Computed values

Q: What does DFT-PBEsol give for tetragonal Al47 Mn1 Sc16 [I4/mmm]?
A: The volume is 16.8 Å³/atom.

Task: estimate the r2SCAN+rVV10 result for tetragonal Cd2 Ge1 Se4 [I-4].
Answer: volume 26.4 Å³/atom

Q: What does DFT (r2SCAN) give for trigonal Al16 Ho1 O64 Si16 Sr7 [P-3]?
A: The volume is 13.5 Å³/atom.

Q: What does hybrid DFT (HSE06) give for orthorhombic Ag3 Cu1 O32 Ta12 [P222]?
A: The volume is 11.0 Å³/atom.

Task: estimate the DFT (r2SCAN) result for orthorhombic Bi1 Mg2 O4 [Pmna].
Answer: volume 12.7 Å³/atom

Q: What does DFT (r2SCAN) give for Sr2CuTeO6 [I4/m]?
A: The volume is 12.6 Å³/atom.
Experiment gives it a volume of 12.49 Å³/atom (diffraction).

Task: estimate the DFT (r2SCAN) result for rutile TiO2.
Answer: volume 10.4 Å³/atom
When it is measured, the volume is 10.41 Å³/atom (diffraction).

Task: estimate the DFT (r2SCAN) result for TiTaMo [C2/m].
Answer: volume 16.8 Å³/atom

Q: What does DFT (r2SCAN) give for hexagonal Ca2 P1 Pt8 [P-6m2]?
A: The volume is 18.0 Å³/atom.

Task: estimate the r2SCANh result for chalcopyrite AgGaSe2 [I-42d].
Answer: volume 24.8 Å³/atom
In the lab, it shows a volume of 24.26 Å³/atom (diffraction).

Q: What does DFT (r2SCAN) give for Rh3Sn7 [Im-3m]?
A: The volume is 20.9 Å³/atom.

Task: estimate the DFT (r2SCAN) result for Gd3Ni6Sn2 [Im-3m].
Answer: volume 17.4 Å³/atom

Task: estimate the DFT (r2SCAN) result for orthorhombic Ru1 Sc1 Y2 [Pnma].
Answer: volume 25.1 Å³/atom

Q: What does DFT (r2SCAN) give for rhombohedral Mg1 O6 Pb1 Sr3 [R-3c] (no spin)?
A: The volume is 14.2 Å³/atom.

Q: What does rev-vdW-DF2 give for rhombohedral Al2 Mg1 S4 [R-3m]?
A: The volume is 20.7 Å³/atom.
Experiment gives Al2 Mg1 S4 (Pnma) a volume of 19.10 Å³/atom (diffraction).

Q: What does r2SCAN0 give for triclinic ordered Zr0.9375Ti0.0625O2 [P1]?
A: The volume is 11.0 Å³/atom.

Q: What does r2SCAN+rVV10 give for monoclinic Bi3 S2 Se2 [C2/m]?
A: The volume is 29.3 Å³/atom.

Q: What does DFT (r2SCAN) give for monoclinic Pd5 Se2 [C2/c]?
A: The volume is 16.4 Å³/atom.

Task: estimate the DFT (r2SCAN) result for rhombohedral Ge4 Ni6 Y1 [R-3m].
Answer: volume 13.3 Å³/atom

Q: What does r2SCAN+rVV10 give for Zr3Cd3N [Fd-3m]?
A: The volume is 18.2 Å³/atom.

Task: estimate the DFT (r2SCAN) result for La2Ni3Ge [P-6m2].
Answer: volume 20.1 Å³/atom

Q: What does r2SCAN+rVV10 give for MgCr2O4 [Fd-3m]?
A: The volume is 10.3 Å³/atom.
Experiment gives it a volume of 10.33 Å³/atom (diffraction).

Task: estimate the r2SCAN+rVV10 result for Y3GaTe2 [Immm].
Answer: volume 28.1 Å³/atom

Q: What does r2SCAN+U give for Sr8Mn3N8 [C2/m]?
A: The volume is 19.2 Å³/atom.